Task: estimate the DFT (PBEsol) result for HfO2 (Pbcn).
Answer: average volume per atom 12.2 Å³ per atom
In the lab, HfO2 (P21/c) shows a volume of 11.53 Å³/atom (diffraction).

Q: What does HSE06 hybrid DFT give for tetragonal Ca3Al2O6 (I4/mmm) (under an applied pressure of 6 GPa)?
A: The average volume per atom is 11.0 Å³ per atom.
When Ca3Al2O6 (Pm-3m) at ambient pressure is measured, the volume is 13.43 Å³/atom (diffraction).

Q: What does PET-OMAD-S (machine-learned potential) give for Sc6AlN7 (I4/mmm)?
A: The average volume per atom is 10.8 Å³ per atom.

Q: What does optB88-vdW give for Sr7CaAs4 (R3m)?
A: The average volume per atom is 42.5 Å³ per atom.

Task: estimate the PET-OMat-S (machine-learned potential) result for orthorhombic Ru2AgCu3 (Amm2) (under an applied pressure of 6 GPa).
Answer: average volume per atom 13.3 Å³ per atom

Q: What does DFT (PBEsol) give for tetragonal B2CSe (I-42d)?
A: The average volume per atom is 9.7 Å³ per atom.

Task: estimate the DFT-LDA result for tetragonal Zn2SnO4 (I-42m).
Answer: average volume per atom 13.6 Å³ per atom

Task: estimate the rVV10 result for orthorhombic InSBr (Pmn21).
Answer: average volume per atom 29.5 Å³ per atom

Q: What does HSE06 hybrid DFT give for RuCo3Ni2 (P3m1) (remark: doubtful)?
A: The average volume per atom is 12.3 Å³ per atom.

Q: What does DFT (PBEsol) give for orthorhombic Ba3SrCo2Pd2N2 (Fmmm)?
A: The average volume per atom is 21.4 Å³ per atom.

Task: estimate the MS-PBEl result for tetragonal Ga2GeSe (I-42d).
Answer: average volume per atom 24.3 Å³ per atom

Task: estimate the HSE06 hybrid DFT result for Hf2Zr2CN3 (P-3m1).
Answer: average volume per atom 12.0 Å³ per atom

Q: What does OFR2 give for tetragonal LaRh2Si2N (I4/mmm) ((100)-plane biaxial strain: +3%)?
A: The average volume per atom is 16.2 Å³ per atom.

Q: What does AM05 give for Pt3Ni2Au (P4/mmm)?
A: The average volume per atom is 13.8 Å³ per atom.

Q: What does HSE06 hybrid DFT give for wurtzite InSb (P63mc) ((0001)-plane biaxial strain: -4.5%)?
A: The average volume per atom is 32.7 Å³ per atom.
In experiments on unstrained InSb (F-43m), the volume is 33.98 Å³/atom (diffraction).

Q: What does DFT-LDA give for cubic BaPbO3?
A: The average volume per atom is 15.6 Å³ per atom.
When BaPbO3 (C2/m) is measured, the volume is 15.47 Å³/atom (diffraction).